First-principles data

| Crystal | Space group | System | Method | Remark | Result | experiment |
|---|---|---|---|---|---|---|
| IMgS2Sc | I-4m2 | in the MgScSe2I lattice | DFT (PBEsol) | - | mean nearest-neighbour (NN) spacing 2.642 angstrom; ⟨d_NN⟩ (S site, 3-fold coordination) 2.558 angstrom | - |
| purple plague (Al2Au) | - | - | MS2 | - | average volume per atom 18 Å^3/atom | volume 18.00 Å³/atom (diffraction) |
| Ta3Mo5 intermetallic | Pmmm | - | DFT-LDA | - | calculated bandgap energy 0.0 eV | - |
| AsGa5P4 | I-4m2 | in the In5P4As lattice | LAK | doubtful: the gap is so narrow that the bands may be inverted | harmonic mean of the directional hole effective masses 0.049 m_0 | - |
| neodymium lanthanum bromide (NdLaBr4) | - | nanosheet | HSEsol | doubtful: this k-mesh is coarse for a metal | WF 3.8 eV | - |
| SeTe3V2 | P3m1 | in the Mo2SeTe3 lattice | DFT-LDA | - | calculated bandgap energy 0.0 eV | - |
| vanadium aluminum antimonide (V6AlSb) | Pm-3 | - | DFT (PBE) | - | electronic DOS in a window of about ±0.2 eV centered on the Fermi energy 1.542 states/eV per atom | - |
| wurtzite ClLi | - | - | r²SCAN+D4 | - | ΔE relative to the B1 phase 11.94 meV per atom | - |
| Cu2ZrSb2 | P-3m1 | - | DFT-LDA | - | electronic DOS in a window of about ±0.2 eV centered on the Fermi energy 0.371 states/eV per atom | - |
| AuGaSSe | R3m | - | PBE+D3(BJ) | - | electronic DOS in a window of about ±0.2 eV centered on the Fermi energy 0.708 states/eV per atom; mean Fermi speed 3.829 10⁵ m/s | - |
| indium sodium oxide (InNaO) | P4/mmm | biaxially strained by +1% in the (001) plane, cell otherwise fixed | DFT (PBE) | - | electronic DOS in a window of about ±0.2 eV centered on the Fermi energy 0.221 states/eV per atom; E_strained − E_unstrained 0.875 meV per atom; average in-plane normal stress (+ tensile, − compressive) 0.823 GPa | - |
| In2SeS | P-6m2 | +2% biaxial strain in the (0001) plane | HSE06 hybrid DFT | - | calculated minimum direct band gap 0.971 eV | - |